Computed values

| compound | symmetry | system | theory | remark | result | experiment |
|---|---|---|---|---|---|---|
| triclinic Co3CaK4F12 | P-1, No. 2 | - | PBE+U | - | atomic volume 15.8 Å3/atom | - |
| hexagonal TiSiC2 | P63mc, No. 186 | at p = 4 GPa | GGA-PBE | - | change in cell volume -2.156 % | - |
| RuIrCl6 | - | freestanding sheet, +2% uniaxial strain along the shortest lattice vector | LDA (VWN) | - | total magnetic moment per atom 0.12 μ_B/atom | - |
| Zn3GeO4 | R3m | - | LDA | - | heat of formation -1.46 eV/atom | - |
| wurtzite BP | P63mc | -0.5% biaxial strain in the (0001) plane | GFN1-xTB (tight binding) | - | atomic volume 11.9 Å3/atom | unstrained BP (F-43m): volume 11.68 Å³/atom (diffraction) |
| rhombohedral TaBiBa2O6 | - | - | GGA-PBEsol | - | ΔE relative to C2/m 0.62 meV/atom | - |
| Si2CGe | R3m | - | PET-OMat-S (machine-learned potential) | - | atomic volume 15.3 Å3/atom | - |
| orthorhombic GeSiCSn | Pmm2, No. 25 | - | LDA | - | electronic density of states near the Fermi level (within about 0.2 eV) 0.296 states/eV per atom; average electron speed at the Fermi level 8.024 10⁵ m/s | - |
| monoclinic ordered Hg0.75Zn0.25Se0.5Te0.25S0.25 | Pm, No. 6 | (001)-plane biaxial strain: +2%, cell clamped out of plane | MACE-MPA-0 (machine-learned potential) | - | ΔE vs. the undeformed cell 6.126 meV/atom; avg. in-plane stress (+ = tension) 1.578 GPa | - |
| monoclinic P4O3S3 | C2, No. 5 | - | PBE+D3 | - | heat of formation -0.77 eV/atom | - |
| cubic perovskite RuSrO3 | - | - | r²SCAN | - | total magnetic moment per atom 0.42 μ_B/atom | RuSrO3 (orthorhombic perovskite, Pnma): saturation moment per atom 0.28 μB |
| PbSnC2 | P3m1 | - | PET-MAD-S 1.6 (machine-learned potential) | - | wavenumber of the lowest-lying optical phonon at the Brillouin zone centre (negative if imaginary) 56.23 1/cm | - |
| Pt | - | - | optB88-vdW | - | atomic volume 15.8 Å3/atom | volume 15.09 Å³/atom (diffraction) |
| monoclinic AlVLi2O4 | P2/m, No. 10 | - | GGA-PBEsol | doubtful: it includes the strain energy of another functional's geometry | heat of formation -2.61 eV/atom | - |
| trigonal In3PAsSb | P3m1, No. 156 | - | SevenNet-l3i5 (machine-learned potential) | - | heat of formation -0.16 eV/atom | - |
| orthorhombic AlInO3 | Imma, No. 74 | +2% biaxial strain parallel to (010) | GGA-PBE | - | ΔE vs. the undeformed cell 9.683 meV/atom; avg. in-plane stress (+ = tension) 7.640 GPa | - |
| tetragonal ordered Ga0.5Al0.5P | P-4m2, No. 115 | - | PET-OMAD-S (machine-learned potential) | - | bulk modulus K 80 GPa | - |
| tetragonal BiCdK | P4/nmm, No. 129 | - | LDA | - | atomic volume 31.1 Å3/atom | - |
| trigonal Y2GaN3 | P3m1, No. 156 | - | r2SCAN+rVV10 | - | hole conductivity effective mass (directional harmonic mean) 2.304 m_e | - |
| L12 CuAu3 | - | - | r²SCAN | - | atomic volume 16.4 Å3/atom | volume 17.07 Å³/atom (diffraction) |
| rhombohedral ordered Mg0.75Zn0.25O | R-3m, No. 166 | - | PBE+D3 | - | calculated band gap 3.18 eV | - |
| orthorhombic MgLiAs | Pnma, No. 62 | - | HSE06@PBE | - | calculated band gap 1.98 eV | - |
| trigonal AuBNBr | P3m1, No. 156 | cell parameters taken from AuBNCl | r²SCAN | - | average electron speed at the Fermi level 2.049 10⁵ m/s | - |
| LiPSe2 | Cc | - | WC | - | calculated band gap 0.82 eV | - |
| monoclinic HfSc2SiO7 | Cm, No. 8 | - | MACE-MPA-0+D3(BJ) (machine-learned potential) | - | bulk modulus K 121 GPa | - |
| trigonal ReSnS3Se | P3m1, No. 156 | - | HSEsol | - | total magnetic moment per atom 0.50 μ_B/atom | - |
| orthorhombic ZrAg2BaTe4 | Cmm2, No. 35 | +1% strain along the [010] axis, no transverse cell relaxation | GGA-PBE | - | mean nearest-neighbour distance 2.845 angstrom; d_min(Ba–first shell) 3.331 angstrom; maximum first-shell Ba–neighbour separation r_max 3.815 angstrom | - |
| orthorhombic VFeBa2O6 | Pmm2, No. 25 | -1.5% biaxial strain parallel to (100) | GGA-PBEsol | - | atomic volume 12.0 Å3/atom | - |
| cubic Ir3Ta | Pm-3m, No. 221 | cell parameters taken from HfIr3 | GGA-PBE | without LO-TO splitting | highest phonon wavenumber at q = 0 (without LO–TO splitting) 155 1/cm | - |
| SbO | Pm-3m | - | GGA-PBE | - | bulk modulus K 106 GPa | - |
| monoclinic InScO3 | C2/m, No. 12 | cell parameters taken from GaInO3 | vdW-DF-cx | - | hole conductivity effective mass (directional harmonic mean) 2.215 m_e | - |
| monoclinic ordered Ge0.5Si0.5O2 | Pc, No. 7 | - | CHGNet 0.3.0+D3(BJ) (machine-learned potential) | - | atomic volume 14.4 Å3/atom | - |